Q: What does r2SCAN+U give for AlCr(BO3)2 [R-3] (temperature: 300)?
A: The share of the heat-carrying phonons' scattering that is by four-phonon collisions at 300 K by the Boltzmann equation in r2SCAN+U is 2.3 % and the free path beyond which half of the heat is carried at 300 K by the Boltzmann equation in r2SCAN+U is 57.9 nm.

Task: estimate the PBE0 result for tetragonal ReErO5 [I-4, No. 82].
Answer: formation energy -2.33 eV per atom

Q: What does DFT-r2SCAN give for orthorhombic IrOsRe6 [Pmm2, No. 25]?
A: The depth of absorption at 30.4 nm by TDDFT is 29.7 nm, the depth of absorption at 58.4 nm by TDDFT is 3.8 nm, the reflectance at 30.4 nm by TDDFT is 0.51 % and the reflectance at 58.4 nm by TDDFT is 47.6 %.

Measurements on AgSbO3 (Fd-3m) find a volume of 13.44 Å³/atom (298 K, diffraction).
Q: What does DFT-r2SCAN give for cubic AgSbO3 [F-43m, No. 216]?
A: The volume is 13.6 Å³ per atom.

Q: What does DFT-r2SCAN give for monoclinic ReCs2N3 [Cc, No. 9]?
A: The electronic permittivity by r2SCAN is 4.35.

Q: What does r2SCAN+rVV10 give for monoclinic InPbSeI [P2_1/m, No. 11]?
A: The computed band gap is 0.52 eV.

In experiments on SF7B (Pnma), the volume is 13.77 Å³/atom (diffraction).
Task: estimate the r2SCAN+rVV10 result for orthorhombic SF7B [I222, No. 23].
Answer: volume 19.4 Å³ per atom

Task: estimate the Boltzmann equation in PET-MAD, on a structure that the potential relaxed and DFT didn't result for tetragonal ZnCdMg4As4 [I4_1cd, No. 110] (temperature: 300).
Answer: share of the lattice thermal conductivity that is tunnelling between modes at 300 K by the Boltzmann equation in a learned potential 35.39 %, share of the heat-carrying phonons' scattering that is by four-phonon collisions at 300 K by the Boltzmann equation in a learned potential 6.1 %, free path beyond which half of the heat is carried at 300 K by the Boltzmann equation in a learned potential 39.2 nm, lattice thermal conductivity along a at 300 K by the Boltzmann equation in a learned potential 0.90 W/(m K), lattice thermal conductivity along b at 300 K by the Boltzmann equation in a learned potential 0.90 W/(m K) and lattice thermal conductivity along c at 300 K by the Boltzmann equation in a learned potential 0.76 W/(m K)

Task: estimate the DFT-HSE06 result for monoclinic Li6C3Br2 [P2_1/c, No. 14].
Answer: formation energy -0.56 eV per atom

Task: estimate the DFT-r2SCAN result for the (110) surface of antiperovskite La3InO [Pm-3m].
Answer: surface energy 1.11 J/m²

Q: What does DFT-r2SCAN give for cubic In2TlS4 [Fd-3m, No. 227]?
A: The shear modulus is 11 GPa and the Young's modulus is 32 GPa.

Task: estimate the DFT-HSE06 result for Gd5Sc3O12 [P1].
Answer: computed band gap 5.90 eV